In the lab, NaBr (Fm-3m) shows a C44 of 9.7 GPa (rock-salt, single crystal, 293 K). When rock-salt sodium bromide is calculated with rVV10, the second-order elastic constant C33 is 50.1 GPa, the second-order elastic constant C44 is 9.8 GPa and the second-order elastic constant C66 is 9.8 GPa.
Measurements on ZnS (F-43m) find a C44 of 46.2 GPa (cubic ZnS structure). When zinc-blende ZnS (F-43m) is calculated with MS2, the second-order elastic constant C33 is 108 GPa, the second-order elastic constant C44 is 49.4 GPa and the second-order elastic constant C66 is 49.4 GPa.
We ran r²SCAN0 on cadmium antimonide (Pbca) and found that its second-order elastic constant C33 is 81.7 GPa, its second-order elastic constant C44 is 18.1 GPa and its second-order elastic constant C66 is 27.8 GPa.
When GeO2 (P42/mnm) is measured, the C33 is 599.4 GPa (single crystal, ultrasonics), the C44 is 161.5 GPa (single crystal, ultrasonics) and the C66 is 258.4 GPa (rutile structure, 298 K). When rutile germania (P42/mnm) is calculated with SCAN, the second-order elastic constant C33 is 577 GPa, the second-order elastic constant C44 is 158 GPa and the second-order elastic constant C66 is 258 GPa.
In experiments on NbO2 (I41/a), the C33 is 388 GPa (single crystal, 293 K), the C44 is 94 GPa (low-temperature phase (distorted rutile), single crystal, low temperature) and the C66 is 57 GPa (low-temperature phase (distorted rutile), single crystal, low temperature). We ran revPBE on alpha-NbO2 (I41/a) and found that its second-order elastic constant C33 is 326 GPa, its second-order elastic constant C44 is 82.7 GPa and its second-order elastic constant C66 is 56.4 GPa.
We ran rVV10 on β-dimolybdenum nitride and found that its second-order elastic constant C33 is 363 GPa, its second-order elastic constant C44 is 41.2 GPa and its second-order elastic constant C66 is 143 GPa.
Experiment gives NaCl (Fm-3m) a C44 of 12.7 GPa (NaCl structure, 298 K, adiabatic) and a C66 of 12.8 GPa (single crystal). When rock-salt sodium chloride (Fm-3m) is calculated with MS2, the second-order elastic constant C33 is 60.9 GPa, the second-order elastic constant C44 is 14.6 GPa and the second-order elastic constant C66 is 14.6 GPa.
Experimentally, Cu3Au (Pm-3m) has a C44 of 66.3 GPa (single crystal). When auricupride (Cu3Au) is calculated with r²SCAN+D4, the second-order elastic constant C33 is 210 GPa, the second-order elastic constant C44 is 78.7 GPa and the second-order elastic constant C66 is 78.7 GPa.
When palladium hydride (Fm-3m) is calculated with rev-vdW-DF2, the second-order elastic constant C33 is 211 GPa, the second-order elastic constant C44 is 60.1 GPa and the second-order elastic constant C66 is 60.1 GPa.
We ran rev-vdW-DF2 on NbIr (P4/mmm) and found that its second-order elastic constant C33 is 456 GPa, its second-order elastic constant C44 is 138 GPa and its second-order elastic constant C66 is 49.2 GPa.
When skutterudite cobalt triphosphide is calculated with rVV10, the second-order elastic constant C33 is 295 GPa, the second-order elastic constant C44 is 108 GPa and the second-order elastic constant C66 is 108 GPa.
When BaV2O6·H2O (P212121) is calculated with B3LYP (remark: it relaxed far from the starting structure), the second-order elastic constant C33 is 19.2 GPa, the second-order elastic constant C44 is 9.0 GPa and the second-order elastic constant C66 is 23.0 GPa.
We ran MS2 on sylvanite (AgAuTe4) and found that its second-order elastic constant C33 is 88.2 GPa, its second-order elastic constant C44 is 18.2 GPa and its second-order elastic constant C66 is 32.8 GPa.
We ran optB88-vdW on xenotime holmium phosphate and found that its second-order elastic constant C33 is 369 GPa, its second-order elastic constant C44 is 76.9 GPa and its second-order elastic constant C66 is 18.1 GPa.
Experimentally, YbAgGe (P-62m) has a C33 of 39.7 GPa (ZrNiAl type, single crystal, 4.2 K, ultrasonic phase comparison), a C44 of 34.4 GPa (single crystal, 4.2 K, zero magnetic field, ultrasonic phase comparison) and a C66 of 25 GPa (ZrNiAl type, single crystal, 4.2 K, ultrasonic phase comparison). When YbAgGe (P-62m) is calculated with vdW-DF2, the second-order elastic constant C33 is 56.1 GPa, the second-order elastic constant C44 is 32.0 GPa and the second-order elastic constant C66 is 17.1 GPa.
When BaMgF4 (Cmc21) is calculated with RPBE, the second-order elastic constant C33 is 85.2 GPa, the second-order elastic constant C44 is 14.8 GPa and the second-order elastic constant C66 is 25.3 GPa.
When triiron phosphide (I-4) is calculated with revPBE+D3, the second-order elastic constant C33 is 357 GPa, the second-order elastic constant C44 is 104 GPa and the second-order elastic constant C66 is 116 GPa.
When antifluorite diberyllium boride (Fm-3m) is calculated with revTPSS, the second-order elastic constant C33 is 264 GPa, the second-order elastic constant C44 is 134 GPa and the second-order elastic constant C66 is 134 GPa.
Experiment gives NbN (Fm-3m) a C44 of 117 GPa (295 K, neutron scattering). We ran vdW-DF2 on niobium nitride (Fm-3m) and found that its second-order elastic constant C33 is 540 GPa, its second-order elastic constant C44 is 56.6 GPa and its second-order elastic constant C66 is 56.6 GPa.
Measurements on LiF (Fm-3m) find a C44 of 63 GPa (rock-salt, single crystal, 293 K). When lithium fluoride (Fm-3m) is calculated with DFT-PBEsol, the second-order elastic constant C33 is 126 GPa, the second-order elastic constant C44 is 61.9 GPa and the second-order elastic constant C66 is 61.9 GPa.
We ran MS2 on ilmenite-type magnesium titanate and found that its second-order elastic constant C33 is 282 GPa, its second-order elastic constant C44 is 85.2 GPa and its second-order elastic constant C66 is 99.8 GPa.
We ran BLYP on jamesonite Pb4FeSb6S14 (remark: it relaxed far from the starting structure) and found that its second-order elastic constant C33 is 17.6 GPa, its second-order elastic constant C44 is 10.3 GPa and its second-order elastic constant C66 is 5.9 GPa.
As measured, ErVO4 (I41/amd) has a C33 of 313 GPa (Brillouin scattering), a C44 of 50.1 GPa (Brillouin scattering) and a C66 of 17.7 GPa (Brillouin scattering). We ran PBE+U on zircon erbium orthovanadate and found that its second-order elastic constant C33 is 302 GPa, its second-order elastic constant C44 is 46.0 GPa and its second-order elastic constant C66 is 20.9 GPa.
We ran r²SCAN+D3 on wolframite-type magnesium tungstate (P2/c) and found that its second-order elastic constant C33 is 304 GPa, its second-order elastic constant C44 is 80.0 GPa and its second-order elastic constant C66 is 48.1 GPa.
We ran BEEF-vdW on NaCl-type calcium telluride and found that its second-order elastic constant C33 is 75.8 GPa, its second-order elastic constant C44 is 18.9 GPa and its second-order elastic constant C66 is 18.9 GPa.
Experiment gives Pd (Fm-3m) a C44 of 71.37 GPa (single crystal, 293 K, ultrasonic). When face-centered cubic palladium is calculated with BLYP, the second-order elastic constant C33 is 153 GPa, the second-order elastic constant C44 is 48.6 GPa and the second-order elastic constant C66 is 48.6 GPa.
In the lab, MgF2 (P42/mnm) shows a C33 of 199 GPa (tetragonal, single crystal, 298 K), a C44 of 56.5 GPa (single crystal) and a C66 of 97.8 GPa (single crystal, 298 K, ultrasonic pulse). When tetragonal magnesium fluoride is calculated with HSE06+D3, the second-order elastic constant C33 is 212 GPa, the second-order elastic constant C44 is 57.3 GPa and the second-order elastic constant C66 is 104 GPa.
We ran HSEsol on Mn7SiO12 (I41/acd) and found that its second-order elastic constant C33 is 344 GPa, its second-order elastic constant C44 is 88.1 GPa and its second-order elastic constant C66 is 64.4 GPa.
In the lab, CaCO3 (R-3c) shows a C33 of 84.3 GPa (calcite, single crystal), a C44 of 32.65 GPa (calcite, single crystal, 298 K) and a C66 of 43.3 GPa (calcite, single crystal). We ran B3LYP on calcite (calcium carbonate) and found that its second-order elastic constant C33 is 86.9 GPa, its second-order elastic constant C44 is 34.4 GPa and its second-order elastic constant C66 is 47.2 GPa.
In the lab, TiO2 (P42/mnm) shows a C33 of 484 GPa (rutile, single crystal, 298 K, adiabatic), a C44 of 123.9 GPa (rutile, single crystal) and a C66 of 194 GPa (rutile, single crystal, 293 K). When rutile (titanium dioxide) is calculated with PBE+D3, the second-order elastic constant C33 is 484 GPa, the second-order elastic constant C44 is 118 GPa and the second-order elastic constant C66 is 226 GPa.
In the lab, CuCl (F-43m) shows a C44 of 15.7 GPa (cubic ZnS structure). We ran HSE06+D3 on zinc-blende copper(I) chloride (F-43m) and found that its second-order elastic constant C33 is 61.3 GPa, its second-order elastic constant C44 is 14.2 GPa and its second-order elastic constant C66 is 14.2 GPa.
When GdPdBi (F-43m) is calculated with DFT-PBE, the second-order elastic constant C33 is 121 GPa, the second-order elastic constant C44 is 35.1 GPa and the second-order elastic constant C66 is 35.1 GPa.